Computed values

- Sn2GeSi [Fmm2, orthorhombic], (100) biaxial strain, ε = -1%: LDA density of states within about 0.2 eV of the Fermi level 0.121 states/eV per atom
- CaSc2Pt3 [P4/mmm, tetragonal]: HSE density of states within about 0.2 eV of the Fermi level 0.464 states/eV per atom
- CoNiAl2 [P4/mmm], on the lattice of CoNiZn2: GGA-PBEsol density of states within about 0.2 eV of the Fermi level 0.569 states/eV per atom, mean Fermi velocity 4.178 10⁵ m/s, spin polarisation near the Fermi level -6.71 %, largest spin moment on one atom 0.488 μB
- Rh2CuV [Fm-3m, cubic], keeping the Rh2CuPb lattice: r²SCAN (remark: doubtful: the average over energy may be far from the value at the Fermi level itself, and can even change the other way) density of states within about 0.2 eV of the Fermi level 0.495 states/eV per atom
- ZrTaSi [I4/mmm], +4.5% shear strain between [001] and [100]: r2SCAN+D3(BJ) density of states within about 0.2 eV of the Fermi level 0.477 states/eV per atom, energy relative to the unstrained cell 10.67 meV/atom, shear stress 4.223 GPa
- YRh4P3 [P4/mmm, tetragonal], keeping the CaRh4P3 lattice: r²SCAN density of states within about 0.2 eV of the Fermi level 0.430 states/eV per atom
- HfMoSe2Te2 [P-6m2, hexagonal]: HSE density of states within about 0.2 eV of the Fermi level 0.238 states/eV per atom
- YB2 [Cmcm, orthorhombic]: r2SCAN+SOC density of states within about 0.2 eV of the Fermi level 0.412 states/eV per atom
- Zr3Cd3Cu2 [P-62m, hexagonal]: HSE density of states within about 0.2 eV of the Fermi level 0.744 states/eV per atom
- Ta2W3CN4 [P-6m2, hexagonal]: BEEF-vdW density of states within about 0.2 eV of the Fermi level 0.408 states/eV per atom
- Cd2SeTe [R-3m, rhombohedral]: GGA-PBEsol density of states within about 0.2 eV of the Fermi level 0.341 states/eV per atom
- Co2NiAl3 [C2/m], -4.5% biaxial strain in the (001) plane: HSE density of states within about 0.2 eV of the Fermi level 0.232 states/eV per atom, energy relative to the unstrained cell 47.10 meV/atom, mean in-plane stress, positive in tension -14.99 GPa
- TiAs [P63/mmc]: LDA density of states within about 0.2 eV of the Fermi level 0.412 states/eV per atom
- As4Se3Te3 [Cm, monoclinic], keeping the Sb4Se3Te3 lattice: rVV10 density of states within about 0.2 eV of the Fermi level 0.110 states/eV per atom
- HfPt2Ga [P6_3/mmc, hexagonal]: GGA-PBEsol density of states within about 0.2 eV of the Fermi level 0.422 states/eV per atom
- ZnHfBi [P4/nmm]: r²SCAN density of states within about 0.2 eV of the Fermi level 0.416 states/eV per atom
- Nb8Ag [I4/mmm, tetragonal], (001) biaxial strain, ε = +0.5%: GGA-PBEsol density of states within about 0.2 eV of the Fermi level 0.961 states/eV per atom, energy relative to the unstrained cell 0.725 meV/atom, mean in-plane stress, positive in tension 1.211 GPa
- Ba2MoO4 [I4/mmm, tetragonal]: r²SCAN density of states within about 0.2 eV of the Fermi level 0.385 states/eV per atom
- CdAgBi [P6_3mc, hexagonal], keeping the SrAgBi lattice: HSE density of states within about 0.2 eV of the Fermi level 0.160 states/eV per atom
- Zr2Ir3Cd2 [R-3m, rhombohedral], uniaxial strain ∥ [1-100]: -2.4%: r2SCAN+SOC density of states within about 0.2 eV of the Fermi level 0.458 states/eV per atom
- VRh [Pmma, orthorhombic]: GGA-PBEsol density of states within about 0.2 eV of the Fermi level 1.382 states/eV per atom, mean Fermi velocity 2.805 10⁵ m/s
- Sc3Te2Se [P-3m1, trigonal], -4.5% [0001] uniaxial strain, lateral dimensions fixed: HSE density of states within about 0.2 eV of the Fermi level 0.510 states/eV per atom, energy relative to the unstrained cell 16.12 meV/atom, uniaxial stress, positive in tension -5.129 GPa
- FeSi2 [P4/mmm], +1% uniaxial strain along [001]: HSEsol density of states within about 0.2 eV of the Fermi level 0.303 states/eV per atom, mean Fermi velocity 3.102 10⁵ m/s, energy relative to the unstrained cell 1.723 meV/atom, uniaxial stress, positive in tension 4.884 GPa
- Be2Au [Fd-3m], on the lattice of Be2Cu: LDA density of states within about 0.2 eV of the Fermi level 0.104 states/eV per atom
- Ta2W2Nb [C2/m]: HSE density of states within about 0.2 eV of the Fermi level 0.744 states/eV per atom
- PdNiSb [F-43m, cubic]: r²SCAN density of states within about 0.2 eV of the Fermi level 0.615 states/eV per atom, mean Fermi velocity 7.051 10⁵ m/s, Drude plasma energy (mean over directions) 7.021 eV, resistivity times mean free path, ρλ (mean over directions) 7.332 10⁻¹⁶ Ω m²
- Mn2AlB2 MAB phase, (001) biaxial strain, ε = +1%: LDA density of states within about 0.2 eV of the Fermi level 0.641 states/eV per atom, spin polarisation near the Fermi level 16.54 %, largest spin moment on one atom 0.362 μB [experiment: unstrained Mn2AlB2 (Cmmm): ordered moment 0.71 μB (for Mn, 1.6 K, neutron powder diffraction)]
- ZrVAg [P4/nmm, tetragonal], pressure: 5 GPa: HSE density of states within about 0.2 eV of the Fermi level 0.597 states/eV per atom
- CdRuF6 [R-3]: LDA density of states within about 0.2 eV of the Fermi level 0.803 states/eV per atom, spin polarisation near the Fermi level -100 %, largest spin moment on one atom 1.438 μB
- RbCO3 [R-3c, rhombohedral], -3.6% biaxial (11-20) strain at constant perpendicular cell length: OFR2 (remark: doubtful: the average over energy may be far from the value at the Fermi level itself, and can even change the other way) density of states within about 0.2 eV of the Fermi level 1.092 states/eV per atom
- NbTiCN [P-6m2, hexagonal], keeping the NbMoCN lattice: AM05 density of states within about 0.2 eV of the Fermi level 0.403 states/eV per atom
- Ta2RhRu [P4/mmm, tetragonal], keeping the Ta2RhCo lattice: HSE density of states within about 0.2 eV of the Fermi level 0.690 states/eV per atom, mean Fermi velocity 5.194 10⁵ m/s